r2SCAN meta-GGA run on trigonal Rb2NaRuBr6 (P-3m1, no. 164) finished: formation energy = -1.34 eV/atom
r2SCAN meta-GGA run on CaVS2 (R-3m) finished: total magnetic moment per atom = 0.00 μ_B/atom
r2SCAN meta-GGA run on hexagonal SrCoOS (P63mc, no. 186) finished: total magnetic moment per atom = 0.00 μ_B/atom
r2SCAN meta-GGA run on tetragonal RhGa3 (P42/mnm, no. 136) finished: mass density = 7.50 g cm⁻³, energy above the lowest-energy combination of other phases = 16 meV per atom, cohesive energy (E_coh) = 3.92 eV/atom, D(EF) = 0.15 per eV per atom
DFT (PBE) run on Ag (Fm-3m) finished: mass density = 10.03 g cm⁻³, energy above the lowest-energy combination of other phases = 2 meV per atom, cohesive energy (E_coh) = 2.52 eV/atom, D(EF) = 0.275 per eV per atom [measured: density = 10490 kg/m³ (>99% pure), cohesive energy = 284.6 kJ/mol, or 2.95 eV per atom (fcc)]
r2SCAN meta-GGA run on trigonal Au3In2Sn4 (P3m1, no. 156) finished: total magnetic moment per atom = 0.00 μ_B/atom
r²SCAN+D4 run on triclinic Se2O4 (P-1, no. 2) finished: mass density = 4.06 g cm⁻³, energy above the lowest-energy combination of other phases = 88 meV per atom [measured: Se2O4 (downeyite, P42/mbc): density = 4.161 g/cm³ (X-ray)]
r2SCAN meta-GGA run on rhombohedral Ba2Pa2O7 (R-3m, no. 166) finished: mass density = 5.44 g cm⁻³, energy above the lowest-energy combination of other phases = 682 meV per atom, cohesive energy (E_coh) = 6.32 eV/atom
DFT (PBE) run on Cs2CdCl4 (Cmcm) finished: average volume per atom = 43.7 Å³ per atom [measured: Cs2CdCl4 (I4/mmm): volume = 33.36 Å³/atom (diffraction)]
r2SCAN meta-GGA run on hexagonal Tm5Si3C (P63/mcm, no. 193) finished: formation energy = -0.75 eV/atom
DFT (PBE) run on Yb2AuSb (Fm-3m), no spin finished: average volume per atom = 25.7 Å³ per atom
r2SCAN meta-GGA run on BaCuInF7 (C2/c) finished: formation energy = -2.96 eV/atom
r2SCAN meta-GGA run on cubic NdMgRh4 (F-43m, no. 216) finished: formation energy = -0.49 eV/atom
r²SCAN+U run on Ni3Si8O19 (P1) (remark: the magnetic order is undecided) finished: maximum magnetic moment on an individual atom = 1.68 μ_B, saturation magnetization = 0.16 T
r²SCAN+U run on trigonal YCdO2Cl (P3m1, no. 156) finished: total magnetic moment per atom = 0.00 μ_B/atom
DFT (PBE) run on triclinic Ni2Mn5O12 (P-1, no. 2) finished: formation energy = -1.47 eV/atom
r2SCAN meta-GGA run on tetragonal Ta4ReSb4 (I4/m, no. 87) finished: bulk modulus K = 70 GPa
r²SCAN+U run on tetragonal RbPdCrF6 (P42/mmc, no. 131) finished: maximum magnetic moment on an individual atom = 2.48 μ_B, saturation magnetization = 0.42 T, energy gain of the FM state over the most stable alternative spin configuration = 20.8 meV per magnetic atom
r²SCAN+U fit to orders run on RbCoO2 (Pna21), transition: Néel finished: molecular-field Néel point (fit to ordered spin states) = 1057 K, θCW (fit to energies of magnetic configurations) = -1164 K, spin-wave bandwidth (total-energy mapping method) = 138 meV, magnon speed from a fit to the energies of magnetic configurations = 45.6 km/s
r2SCAN meta-GGA run on LiBeBO3 (P-6) finished: formation energy = -2.65 eV/atom
r²SCAN+U run on triclinic CoOsF6 (P-1, no. 2) finished: average volume per atom = 12.7 Å³ per atom
HSE06 hybrid DFT run on MgZnS2 (Pna21) finished: calculated direct band gap = 4.03 eV
r2SCAN meta-GGA run on trigonal Sr6La2NiC (P-3m1, no. 164) finished: total magnetic moment per atom = 0.00 μ_B/atom
r²SCAN+U run on Rb3Mn2Pd2F12 (Cm) finished: formation energy = -2.51 eV/atom